First-principles data

TbLu3Fe4Si8 (Pm), (100) surface, no spin; r²SCAN; E_surf: 1.54 J m-2
terbium molybdenum silicide (TbMoSi) (No. 129); r²SCAN (remark: 4f moments left out; the magnetic order is undecided); largest atomic magnetic moment: 0.13 μB; saturation magnetization: 0.08 T; magnitude of the spin polarization at the Fermi level: 44 %
copper rhodium telluride (CuRhTe2) (No. 164), no spin; r2SCAN+D4; heat of formation: -0.16 eV/atom
cobalt nickel nitride (CoNi6N) (No. 148), (0001) slab; r²SCAN; work function: 5.20 eV
CuAu3 intermetallic (No. 139); r²SCAN; heat of formation: -0.02 eV/atom; vs observed: CuAu3 (phase not stated): formation enthalpy = -16.1 kJ/mol (298 K)
nickel gold germanide (Ni3AuGe4) (No. 6); r²SCAN; K0: 96 GPa
Li2CoNiAl4 intermetallic (No. 123); GGA-PBEsol; cell volume per atom: 12.9 A^3/atom
Ni3Pd2 intermetallic (No. 166); r²SCAN (remark: the magnetic order is undecided); net magnetic moment μ: 0.00 μB/atom
NdSrSbS4 (No. 62); derived from HSE06, and from the study of doping limits (r2SCAN+rVV10, against HSE06's band edges); energy span from the hole-doping limit to the electron-doping limit: 0.43 eV
In2P2O7 (P21/c); r2SCAN+rVV10; cell volume per atom: 14.4 A^3/atom; vs observed: volume = 14.54 Å³/atom (diffraction)
SnZn2Ge2O8 (No. 15); r²SCAN; elastic shear modulus: 62 GPa; Young's modulus E: 163 GPa
CdMgSr3As2Se2 (No. 10); r2SCAN+rVV10; mass per unit volume: 4.76 g/cm^3; formation energy with respect to competing phases: -2 meV/atom; cohesion energy: 3.88 eV/atom
Cs3VO5 (No. 8); r²SCAN; mass per unit volume: 4.41 g/cm^3; formation energy with respect to competing phases: 109 meV/atom; cohesion energy: 4.32 eV/atom
CeCa2LiSeS3 (No. 62); r²SCAN; mass per unit volume: 3.49 g/cm^3; formation energy with respect to competing phases: 30 meV/atom; cohesion energy: 4.85 eV/atom
Be4PoTe3 (No. 121); r2SCAN+rVV10; calculated E_gap: 1.96 eV
UTa3 intermetallic (No. 225); r2SCAN+rVV10; cell volume per atom: 18.7 A^3/atom
Rh2KGeAs (No. 63); r²SCAN; cell volume per atom: 21.8 A^3/atom
Sr7Ag7CuHgAs8O32 (No. 1); r2SCANh; calculated SOC-corrected band gap: 1.42 eV; mass per unit volume: 5.49 g/cm^3
cesium rhodium selenide (Cs3Rh2Se4) (No. 15); r²SCAN; net magnetic moment μ: 0.00 μB/atom
lanthanum oxide (No. 186); HSE06; calculated E_gap: 5.22 eV; vs observed: La2O3 (P-3m1): band gap = 5.4 eV
Er3O3SeCl (R-3m); r2SCAN+rVV10; mass per unit volume: 7.97 g/cm^3; formation energy with respect to competing phases: 1 meV/atom
hafnium titanium nitride (HfTi2N2) (No. 71), (105) slab; r²SCAN; work function: 3.12 eV
GaCuTeSe (No. 9), (221) slab; r2SCAN+rVV10; E_surf: 0.58 J m-2
tin diselenide (No. 137); HSE06; calculated E_gap: 1.14 eV; vs observed: SnSe2 (CdI2 type, P-3m1): band gap = 0.97 eV (single crystal, 300 K, indirect, forbidden transitions, optical absorption edge)